DFT results

GGA-PBE gives VMo4B14 (R-3m) a volume per atom of 8.4 Å³ per atom.
GGA-PBE gives CeTa2O6 (Pmma) a volume per atom of 14.0 Å³ per atom.
Experimentally, Re3B (Cmcm) has a volume of 12.21 Å³/atom (diffraction). r²SCAN gives Re₃B (Pnma) a volume per atom of 12.4 Å³ per atom.
Measurements on MgF2 (P42/mnm) find a volume of 10.73 Å³/atom (diffraction). GGA-PBE predicts that MgF₂ (Im3̄m) has a volume per atom of 32.5 Å³ per atom.